{"compound": "zinc-blende GaN", "space_group": "F-43m, no. 216", "system": "biaxially strained by +3% in the (110) plane", "method": "PET-OMAD-S (machine-learned potential)", "atomic volume [Å³/atom]": 12, "measured": "unstrained GaN (P63mc): volume = 11.52 Å³/atom (diffraction)"}